Calculated properties

At the GFN1-xTB (tight binding) level, AgCuAuI$_{2}$Br$_{2}$ (space group Ama2, no. 40) shows an electronic density of states near the Fermi level (within about 0.4 eV) of 1.540 states/eV per atom, a Hill-averaged shear modulus G$_{H}$ of 6.61 GPa, a Young's modulus (Voigt–Reuss–Hill average) of 17.69 GPa, a highest Γ-point phonon frequency of the simulation cell of 184.4 cm-1, a ΔE relative to the C2 configuration of 9.449 meV atom⁻¹ and a Poisson's ratio (Voigt–Reuss–Hill average) of 0.339. According to PBEsol, HfVO$_{4}$ (space group C2/m, no. 12) has a net magnetic moment μ of 0.2 Bohr magnetons per atom. At the PBEsol level, SnC (space group P6$_{3}$mc, no. 186) (-0.8% [11-20] uniaxial strain) shows a mean atomic volume of 16 Å³/atom. At the PET-OMat-S (machine-learned potential) level, Nb$_{2}$Ru$_{5}$Al (space group Pmmm, no. 47) (remark: without LO-TO splitting) shows an ω$_{max}$(Γ) of 299 cm-1. At the HSE06+D3 level, C$_{16}$H$_{10}$ZnN$_{4}$O$_{2}$ (space group P-1, no. 2) (remark: doubtful) shows an electron band mass of 5.06 m_e. Experimentally, Nb2CS2 (R-3m) has a volume of 15.76 Å³/atom (diffraction). According to r²SCAN+D3(BJ), 3R-Nb$_{2}$CS$_{2}$ has a mean atomic volume of 16 Å³/atom. According to HSEsol, Ti6PdSe2 (space group P-62m) has a mean atomic volume of 16 Å³/atom. At the HSE12 level, Ag$_{2}$ZnSiSe$_{2}$Te$_{2}$ (space group C2, no. 5) shows a theoretical direct band gap of 1.508 eV.